Simulation summary

tetragonal ordered Sr0.5Ca0.5MoO4 (I-4m2, #119), W substituting for Mo (W_Mo) (site 1 of 2), 1-in-8 replacement / RS-DDH / computed maximum gap around the Fermi energy: 6.944 eV / computed occupied-unoccupied gap: 6.944 eV
RhSbS3, Sn substituting for Rh (Sn_Rh) in a sheet, 1-in-8 replacement / HSE06+SOC (remark: doubtful: the cells may be in different spin or electronic states, so their differences needn't come from the stated change) / computed maximum gap around the Fermi energy: 0.419 eV / computed occupied-unoccupied gap: 0.419 eV
thortveitite-type Y2Si2O7, Pb substituting for Si (Pb_Si), 1-in-6 replacement / DD-r²SCANH / computed maximum gap around the Fermi energy: 6.567 eV / computed occupied-unoccupied gap: 6.567 eV
Ca6ZrSe8 (Fm-3m), neutral Ca vacancy, 30-atom cell / HSE06 / computed maximum gap around the Fermi energy: 2.361 eV / computed occupied-unoccupied gap: 0.000 eV
monoclinic GaAl2PSb2 (Cm, #8) / r2SCAN / computed maximum gap around the Fermi energy: 1.045 eV / computed occupied-unoccupied gap: 1.045 eV
rhombohedral BaLaNO (R3m, #160), neutral Ba-on-La antisite (Ba_La), simulation box of 28 atoms / HSE06 / computed maximum gap around the Fermi energy: 1.607 eV / computed occupied-unoccupied gap: 0.069 eV / total spin magnetic moment of the cell: 1 μ_B / largest local spin magnetic moment μ_spin: 0.232 μ_B
cubic AlN (F-43m, #216), Pd substituting for Al (Pd_Al), 1-in-27 replacement / HSE06 (remark: doubtful) / computed maximum gap around the Fermi energy: 1.624 eV; vs measured: undoped AlN (zinc blende, F-43m): band gap 5.34 eV (indirect)
monoclinic Rb4HCl2Br (P2/m, #10), neutral Cl vacancy (V_Cl) (site 2 of 2), simulation box of 32 atoms / HSE06 / computed maximum gap around the Fermi energy: 2.834 eV / computed occupied-unoccupied gap: 0.719 eV / total spin magnetic moment of the cell: 1 μ_B / largest local spin magnetic moment μ_spin: 0.016 μ_B
orthorhombic ordered Sn0.5Ge0.125Si0.375 (Amm2, #38) / HSE12s / computed maximum gap around the Fermi energy: 0.539 eV / computed occupied-unoccupied gap: 0.539 eV
chalcopyrite-type ZnSnP2 / DD-RSH-CAM / computed maximum gap around the Fermi energy: 1.596 eV / computed occupied-unoccupied gap: 1.596 eV; vs measured: band gap 1.6 eV (chalcopyrite)
monoclinic KLiCd3O4 (Cm, #8), Hg substituting for Cd (Hg_Cd) (site 2 of 3), x_Hg = 6.67% / HSE06 / computed maximum gap around the Fermi energy: 1.976 eV / computed occupied-unoccupied gap: 1.976 eV
monoclinic In2GaAl4P7 (Cm, #8), neutral Al vacancy (V_Al) (site 4 of 4), simulation box of 28 atoms / HSE06 (remark: doubtful: a missing or small moment may come from starting with too little spin, or none) / computed maximum gap around the Fermi energy: 1.710 eV / computed occupied-unoccupied gap: 0.000 eV